[DFT-PBEsol] Hf2CN [Pmmn, no. 59]: volume = 11.8 Å³/atom
[DFT-PBEsol] HgSb2Se2Cl2 [C2/m, no. 12], (001) biaxial strain, ε = +0.8%: volume = 27.5 Å³/atom
[DFT-r2SCAN] Nb3Rh [Fm-3m]: volume = 16.7 Å³/atom [lab value: Nb3Rh (Pm-3n): volume 16.73 Å³/atom (diffraction)]
[DFT-PBEsol] Ba2CaSe3 [P-3m1, no. 164]: volume = 31.7 Å³/atom
[DFT-PBEsol] MgO2 [Pa-3]: volume = 9.5 Å³/atom
[MS-B86bl] YAgSeS [P3m1, no. 156], (0001) biaxial strain, ε = +1%: volume = 25.4 Å³/atom
[PET-OMAD-S (machine-learned potential)] YCu2Pb [Fm-3m, no. 225]: volume = 18.4 Å³/atom
[r2SCAN+SOC] K2AuBr2Cl2 [Cmmm]: volume = 31.6 Å³/atom
[DFT (LDA)] NaSnP [R3m, no. 160]: volume = 24.8 Å³/atom
[WC] CsRb2TlCl6 [R3, no. 146]: volume = 34.9 Å³/atom
[DFT-PBEsol] Ga5Al3P8 [R3m]: volume = 20.2 Å³/atom
[DFT-HSE06] ZnAl2SnP4 [I-42m, no. 121]: volume = 21.6 Å³/atom
[MACE-MPA-0 (machine-learned potential)] ScIn2AlN4 [Cmmm, no. 65]: volume = 11.5 Å³/atom
[DFT-r2SCAN] Na2GeN2 [I4/mmm]: volume = 16.3 Å³/atom
[rMS-RPBEl] Ca2Al3InO8 [Pm]: volume = 11.7 Å³/atom
[PET-OMAD-S+D3(BJ) (machine-learned potential)] SrCuLaSe3 [P21/m, no. 11]: volume = 25.4 Å³/atom